DFT results

## Mg2SbI (Cmcm)
r²SCAN+rVV10 results
V/N: 32.4 A^3/atom

## SrHfSnS5 (C2/c)
r²SCAN results
calculated direct gap E_g^dir: 1.14 eV

## Zn2CoF6 (zinc cobalt fluoride) (P42/mnm)
r²SCAN+U+rVV10 results
calculated band gap: 3.53 eV

## Zr3Os3BeSi2 (zirconium osmium beryllium silicide) (P-62m), (20-21) slab
r²SCAN results
work function Φ: 4.25 eV

## BaGeO2(SO4) (P-1)
r²SCAN+rVV10 results
V/N: 14.4 A^3/atom

## HfSbPS6 (P-1)
r²SCAN+rVV10 results
density: 4.08 g/cc
formation energy with respect to competing phases: 38 meV atom⁻¹
energy of cohesion: 4.27 eV per atom

## K2LiTi5O12 (potassium lithium titanium oxide) (P1), start: HSE06
spin-polarised G0W0 from HSE06 (with r²SCAN+U's spin-orbit coupling added) results
HSE06+G0W0 band gap with spin-orbit coupling: 2.99 eV
exchange splitting of the conduction band minimum from G0W0 on top of HSE06 including spin-orbit coupling: 2.38 eV
HSE06+G0W0+SOC energy of the lowest empty d level relative to the conduction band minimum: 2.40 eV

## Ag2RhSiSe5 (Pnma)
r²SCAN+rVV10 results
V/N: 22.8 A^3/atom

## intermetallic Ta3W (P4/mmm)
r²SCAN results
product of bulk resistivity and electron mean free path: 6.5 10⁻¹⁶ Ω m²
(ρλ)_min (best transport axis): 5.0 10⁻¹⁶ Ω m²
(ρλ)_max (worst axis): 16.0 10⁻¹⁶ Ω m²
degree of current spin polarization (negative when minority-spin dominated): 0.00 %

## Ga7Ge2 (gallium germanide) (P2/m)
r²SCAN results
density: 5.75 g/cc
formation energy with respect to competing phases: 52 meV atom⁻¹
energy of cohesion: 3.02 eV per atom
N(E_F): 0.17 per eV per atom

## CsEu2F7 (cesium europium fluoride) (Fd-3m)
the Hubbard-I limit (on PBEsol, with multiplets scaled to measurement) results
E_CT (VB → 4f): 4.86 eV
lanthanide valence in the Hubbard-I approximation: 3

## Li3In2Se4F (P-421m)
r²SCAN results
density: 4.27 g/cc
formation energy with respect to competing phases: 47 meV atom⁻¹
energy of cohesion: 3.48 eV per atom

## NbO2F (Imma)
r²SCAN results
formation energy: -3.06 eV per atom

## rutile MgF2
r²SCAN results
formation energy: -3.83 eV per atom
experimental value: formation enthalpy = -1124.2 kJ/mol, or -3.8839 eV/atom (298 K)

## MnTcO3 (manganese technetium oxide) (C2/c)
r²SCAN+U results
formation energy: -1.83 eV per atom

## SrCuZnF7 (strontium copper zinc fluoride) (C2/c)
r²SCAN results
maximum local moment m_max: 1.20 Bohr magnetons
saturation magnetization: 0.19 T

## ScMoN2 (scandium molybdenum nitride) (P63/mmc)
r²SCAN results
magnetic moment per atom: 0.00 Bohr magnetons per atom

## K2Na2Tc2O3(PO4)2 (R32)
HSE06 results
calculated band gap: 2.99 eV

## AgMnSbO4F2 (P21/c)
r²SCAN+U+rVV10 results
V/N: 11.4 A^3/atom

## WBe2C2 (tungsten beryllium carbide) (P63/mmc)
r²SCAN results
formation energy: -0.23 eV per atom

## Ni2WO5 (nickel tungsten oxide) (C2/m)
r²SCAN+U results
calculated direct gap E_g^dir: 3.08 eV

## NaSrNbVO6 (P21)
PBEsol+DMFT at 600 K, paramagnetic results
largest equal-time local moment ⟨m_z²⟩^(1/2) from dynamical mean-field theory (DMFT): 1.57 Bohr magnetons
largest persistent on-site moment along one axis in the paramagnetic DMFT solution: 0.96 Bohr magnetons
DMFT-calculated electronic gap of the paramagnet: 0.4 eV

## KFeSe2 (potassium iron selenide) (C2/c)
r²SCAN results
K_0: 26 GPa

## intermetallic Hf4Mn3Co2Ga3 (C2/m)
r²SCAN results
maximum local moment m_max: 3.03 Bohr magnetons
saturation magnetization: 0.22 T
absolute spin polarisation at the Fermi level: 9 %
lowest energy among non-FM spin configurations, referenced to FM: -52 meV per magnetic atom

## intermetallic LuCo2Zn4 (I4/mmm), double counting: fixed, bands: r2scan, kelvin: 600
r²SCAN+DMFT at 600 K with a fixed double counting, paramagnetic results
DMFT-calculated electronic gap of the paramagnet: 0.0 eV
largest persistent on-site moment along one axis in the paramagnetic DMFT solution: 0.59 Bohr magnetons
largest equal-time local moment ⟨m_z²⟩^(1/2) from dynamical mean-field theory (DMFT): 1.45 Bohr magnetons

## Mn2Co12P7 (manganese cobalt phosphide) (P-6)
r²SCAN results
V/N: 11.0 A^3/atom

## LiI (P63mc)
r²SCAN results
V/N: 33.0 A^3/atom
experimental value: LiI (Fm-3m): volume = 27.00 Å³/atom (diffraction)

## intermetallic MgWAg2 (P2/m)
r²SCAN results
V/N: 17.0 A^3/atom

## MgNiTi4N6 (magnesium nickel titanium nitride) (C2/m)
r²SCAN results
K_0: 229 GPa

## rock-salt CrS
r²SCAN results
V/N: 16.1 A^3/atom
experimental value: CrS (P63/mmc): volume = 14.81 Å³/atom (diffraction)

## NdMnSbO (P4/nmm)
r²SCAN linear response results
θ_CW (linear response): -2256 K

## CuMn2O4 (copper manganese oxide) (P-1)
r²SCAN+U results
K_0: 145 GPa
experimental value: CuMn2O4 (Fd-3m): bulk modulus = 198 GPa